Computed values

Q: What does r2SCAN+rVV10 give for orthorhombic AlBN2 (Pmm2) (at 3 GPa)?
A: The CBM effective mass is 0.48 m_0.

Q: What does DFT-PBE give for orthorhombic Sn2CuAg3 (Immm)?
A: The volume per atom is 20.5 Å³/atom.

Q: What does DFT-r2SCAN give for tetragonal BaSbPO2 (P4/mmm)?
A: The elastic tensor component C33 is 185.3 GPa, the elastic tensor component C44 is 41.06 GPa, the Poisson's ratio (Voigt–Reuss–Hill average) is 0.238, the aggregate compressional wave velocity VP is 5.407 km/s, the isotropic aggregate VS is 3.170 km/s and the Debye characteristic temperature from elastic data is 397.2 K.

Q: What does DFT (LDA) give for orthorhombic CuBiSrS3 (Cmcm) (remark: doubtful)?
A: The CBM effective mass is 0.33 m_0.

Task: estimate the PBE+D3(BJ) result for 1T-SnSSe.
Answer: lowest ω_opt(Γ) (< 0 if imaginary) 142.3 cm⁻¹

Q: What does DFT-PBE give for orthorhombic Zr2PbBaO6 (Amm2) ((001)-plane biaxial strain: +4.5%)?
A: The calculated lowest direct band-gap energy E_dir is 3.403 eV.

Q: What does DFT-PBEsol give for rock-salt lanthanum monosulfide (Fm-3m) (+2% equibiaxial strain in (001), other strain components zero)?
A: The DOS within ~0.2 eV of EF is 0.620 states/eV per atom and the average Fermi velocity is 6.466 10⁵ m/s.

Q: What does WC give for marcasite-type OsAs2?
A: The bulk modulus is 183 GPa.

Task: estimate the PET-OMAD-S (machine-learned potential) result for rhombohedral CuNaI2 (R-3m).
Answer: volume per atom 26.7 Å³/atom

Task: estimate the DFT-PBE result for ScAlO3 (P3m1) (at 10 GPa).
Answer: calculated lowest direct band-gap energy E_dir 3.874 eV

Task: estimate the DFT-PBEsol result for tetragonal GeSiC2 (P-4m2) (remark: without LO-TO splitting).
Answer: highest-frequency Γ mode without LO–TO splitting 778 cm⁻¹

Task: estimate the GFN1-xTB (tight binding) result for Ga2AlAs3 (Imm2) (-2% biaxial strain in the (001) plane).
Answer: volume per atom 22.8 Å³/atom

Task: estimate the DFT (LDA) result for cubic Re2VAl (F-43m).
Answer: volume per atom 13.8 Å³/atom

In the lab, PbNb3 (Pm-3n) shows a volume of 18.96 Å³/atom (diffraction).
Task: estimate the DFT-r2SCAN result for A15 PbNb3.
Answer: volume per atom 19.1 Å³/atom

Task: estimate the PBE0@PBE result for orthorhombic Zr3Pb2CaO9 (Amm2) (ε_[010] = +2%, uniaxial).
Answer: calculated lowest direct band-gap energy E_dir 5.217 eV

Task: estimate the DFT-PBE result for trigonal aluminum arsenate (P3_121) (ε_[0001] = -0.8%, uniaxial).
Answer: strain energy 0.242 meV per atom and tension-positive uniaxial stress -0.580 GPa

Q: What does DFT-PBEsol give for trigonal SnSi2C3 (P3m1)?
A: The CBM effective mass is 0.37 m_0.

Q: What does DFT-r2SCAN give for La4InSnGe4 (P4/m)?
A: The volume per atom is 26.6 Å³/atom.

Q: What does HSE06@PBE give for a sheet of SnZrS4?
A: The calculated band-gap energy is 1.20 eV.

Task: estimate the SevenNet-0+D3(BJ) (machine-learned potential) result for trigonal Ga4Se3S (P3m1) ((0001)-plane biaxial strain: -1%).
Answer: strain energy 1.471 meV per atom and average in-plane stress (σxx + σyy)/2 (tensile > 0) -1.017 GPa

Task: estimate the DFT-PBEsol result for L12 AgAu3 (Pm-3m) (+0.5% biaxial strain in the (001) plane).
Answer: volume per atom 16.9 Å³/atom

Task: estimate the DFT-PBEsol result for tetragonal Ti4CaSrBa2O12 (I4/mmm) ((110)-plane biaxial strain: -1%).
Answer: lattice parameter along the a axis 7.854 Å, unit cell dimension c 7.754 Å, mass density 5.457 g/cc, ⟨dNN⟩ 2.103 Å, min. Ca–1NN distance 2.676 Å and distance from calcium to the furthest atom in its first coordination sphere 2.899 Å

Task: estimate the DFT-PBEsol result for hexagonal MoNbN2 (P-6m2) ((0001)-plane biaxial strain: +1%).
Answer: εzz (z normal to the (0001) plane) -0.645 %

As measured, InPd5As (P4/mmm) has a = 3.987, c = 6.985 Å (powder XRD).
Task: estimate the DFT-PBE result for tetragonal InPd5As (P4/mmm).
Answer: lattice parameter along the a axis 4.051 Å, unit cell dimension c 7.083 Å, mass density 10.31 g/cc, ⟨dNN⟩ 2.618 Å, min. As–1NN distance 2.519 Å and distance from arsenic to the furthest atom in its first coordination sphere 2.519 Å